compound, symmetry, functional, calculated band gap [eV], experimental value
BiTaO4 (bismuth tantalum oxide), "I4_1/a, No. 88", r²SCANh, 4.52, "BiTaO4 (P-1): band gap 2.77 eV (powder, UV-visible diffuse reflectance)"
Cu2ZnS2 (copper zinc sulfide), "P-3m1, No. 164", HSEsol, 1.41, -